Calculated properties

At the PBE level, In<sub>2</sub>SiGeO<sub>7</sub> (space group Imma) shows a formation energy of -1.84 eV atom⁻¹.
At the PET-OMat-S (machine-learned potential) level, the (10-10) surface of Ni2Ge (space group P63/mmc) (10.5 Å film) shows a specific surface energy of 1.60 J/m2.
At the HSE06 level, the point defect B<sub>C</sub> in SiCO<sub>4</sub> (space group P2<sub>1</sub>) (1 in 4) shows a calculated largest gap near E<sub>F</sub> of 7.306 eV, a calculated energy of the lowest unoccupied state relative to the highest occupied state of 0.574 eV, a net μ<sub>spin</sub> per cell of 1 μB and a largest single-site spin moment (m<sub>max</sub>) of 0.361 μB.
According to PBE0@PBE, 3C-SiC has a calculated VBM–CBM gap of 2.87 eV. In experiments on it, the band gap is 2.4 eV (cubic 3C zincblende).
According to PBEsol, Ba<sub>2</sub>Ni<sub>5</sub>Ge<sub>4</sub> (space group C2/m) has an a of 12.32 Å, a length of lattice vector b of 3.981 Å, a unit-cell edge length c of 9.513 Å, a volumetric mass density of 6.954 g/cm3, an average nearest-neighbor distance ⟨d<sub>NN</sub>⟩ of 2.485 Å and a ∠(a, c) of the conventional cell of 118.5 degrees. Experimentally, Ba2Ni5Ge4 (C2/m) has a = 12.523, b = 4.056, c = 9.503 Å (on the paper's own axes).
According to MACE-MPA-0 (machine-learned potential), Heusler FeCo<sub>2</sub>In has a volume of 13.4 Å^3/atom. When it is measured, the volume is 11.67 Å³/atom (diffraction).
According to r2SCAN, MgZnSnGeO6 (space group R3) has a calculated VBM–CBM gap of 2.78 eV.
At the HSE06 level, NaLiNb2O6 (space group R3) shows a calculated VBM–CBM gap of 5.44 eV.
At the r2SCAN level, Nb<sub>2</sub>W<sub>5</sub> (001) (space group C2/m) (10.5 Å film) shows a DOS near E<sub>F</sub> (about ±0.2 eV) of 0.764 states/eV per atom.
According to PBEsol, ZrFe<sub>6</sub>Si<sub>5</sub>Ge (space group P-6m2) (remark: not the ground state) has a net magnetization of 0.57 Bohr magnetons per atom.
At the HSE06 level, a neutral Si-on-Ge antisite in Sn2GeSi5 (space group Amm2) (32-atom cell) shows a calculated largest gap near E<sub>F</sub> of 0.663 eV and a calculated energy of the lowest unoccupied state relative to the highest occupied state of 0.663 eV.
At the PBEsol level, the (010) surface of Ga2AlAs3 (space group Imm2) (6.0 Å film) shows an E<sub>vac</sub> − E<sub>CBM</sub> of 5.05 eV.
At the PBE level, Ga<sub>2</sub>S<sub>2</sub>Se (space group Imm2) shows an a of 3.751 Å, a length of lattice vector b of 11.63 Å, a unit-cell edge length c of 5.498 Å, a volumetric mass density of 3.912 g/cm3, an average nearest-neighbor distance ⟨d<sub>NN</sub>⟩ of 2.365 Å and a separation of the closest pair of atoms of 2.363 Å.
At the SevenNet-l3i5 (machine-learned potential) level, the neutral point defect V<sub>Ga</sub> (site 1 of 2) in ordered Sc<sub>0.5</sub>Ga<sub>0.5</sub>N (space group Imma) (32-atom cell, from the pure elements) shows an E<sub>form</sub> of 3.92 eV.
According to PBE, the (101) facet of NbHfO4 (space group P4/mmm) (8.7 Å thick film) has a DOS near E<sub>F</sub> (about ±0.2 eV) of 0.760 states/eV per atom.
At the WC level, PdNi<sub>3</sub> (110) (space group Pmmm) (4.1 Å film) shows a work function φ of 5.01 eV.